Simulation summary

When C15H13NO7S in P-1, #2 is calculated with r²SCAN + spin-orbit coupling, the hole-band spin splitting is 0.00 meV, the spin-splitting coefficient αVB is 0.00 eV Å, the conduction band spin-splitting energy is 0.00 meV and the k-linear conduction-band spin-splitting coefficient is 0.00 eV Å.
When SrAu8Bi3 in R3m is calculated with r2SCAN, the density of states at the Fermi level is 0.26 per eV per atom.
When AgCr2PaO8 in I-4m2, #119 is calculated with r2SCAN, the average Bader charge of Ag is 0.88 e, the average Bader charge of Cr is 2.10 e, the average Bader charge of Pa is 3.03 e and the average Bader charge of O is -1.01 e.
We ran r2SCAN on AuP2 in C2/c, #15 and found that its unscreened free-electron (Drude) plasma energy is 4.30 eV, its lowest of the three principal unscreened plasma energies is 3.25 eV, its lowest plasmon energy ħω_pl is 17.25 eV, its solar absorptance αs (opaque) is 53 %, its T_vis of a 10 nm film is 36 % and its hyperbolic bandwidth is 0.10 eV.
When C18H20Ag2N4O6S2 in P-1, #2 is calculated with r²SCAN+rVV10, the bulk elastic modulus is 16 GPa.
When Tb2O(SeO3)2 in P42/ncm is calculated with r2SCAN, the electric field gradient Vzz at Se is -35.8 ×10²¹ V/m² and the electric field gradient asymmetry η at the selenium nucleus is 0.03.
We ran r2SCAN on La3Pd2Cu3 in Cmcm, #63 and found that its electric field gradient Vzz at Pd is -9.81 ×10²¹ V/m², its electric field gradient asymmetry η at the palladium nucleus is 0.94, its magnitude of the Pd quadrupole coupling constant is 157 MHz and its highest pure quadrupole resonance frequency of palladium is 41.8 MHz.
We ran r2SCAN on Pr2MoTe4O14 in P-1, #2 and found that its volume is 16.3 Å³/atom. In the lab, Pr2MoTe4O14 (P-1) shows a volume of 16.03 Å³/atom (293 K, diffraction).
When the 119Sn Mössbauer spectrum of RhPd2Sn2 in Cmc2_1, #36 is calculated with r2SCAN, the mean IS (vs. CaSnO3 or SnO2) is 1.60 mm/s.
We ran r²SCAN+rVV10 on Sr2NpTe4 in Pbam, #55 and found that its volume is 36.9 Å³/atom.
When KNaNpO3 in P2_1/m, #11 is calculated with HSE06, the calculated minimum vertical gap between the valence and conduction bands is 2.96 eV.
We ran HSE06 on clinopyroxene NaMnGe2O6 and found that its largest magnitude of the magnetisation integrated over one Mn-centred atomic sphere is 3.35 μB. In the lab, NaMnGe2O6 (C2/c) shows an ordered moment of 1.92 μB (for Mn, 3 K, neutron powder diffraction).